Calculated properties

DFT (r2SCAN) gives WPdBa2O6 (I4/mmm) (non-spin-polarized) a V/N of 14.4 Å^3/atom.
r2SCAN+U predicts that CoMgO2 (P21/m) has a V/N of 9.5 Å^3/atom.
r2SCAN+rVV10 predicts that NaNi3O6Br (P3) has a V/N of 13.6 Å^3/atom.
DFT (r2SCAN) predicts that MnReZr (Imma) has a V/N of 16.5 Å^3/atom.
DFT (r2SCAN) gives BeMnSi (Imm2) (non-spin-polarized) a V/N of 10.0 Å^3/atom.
r2SCAN+rVV10 predicts that RbZnSb (C2/m) has a V/N of 33.8 Å^3/atom.
hybrid DFT (HSE06) predicts that kesterite ZnCu2GeSe4 has a V/N of 22.1 Å^3/atom. In experiments on ZnCu2GeSe4 (I-42m), the volume is 21.73 Å³/atom (diffraction).
r2SCAN+rVV10 gives infinite-layer CuSrO2 a V/N of 13.0 Å^3/atom.
DFT (r2SCAN) gives Zn4TiZrHf3 (I4mm) (non-spin-polarized) a V/N of 17.9 Å^3/atom.
r2SCAN+rVV10 gives BiNaS2 (C2/c) a V/N of 23.4 Å^3/atom.
DFT (PBEsol) predicts that Zr8Fe4B (Fd-3m) has a V/N of 17.0 Å^3/atom.
HSE06+D3 gives LuTlO2 (R-3m) a V/N of 15.7 Å^3/atom.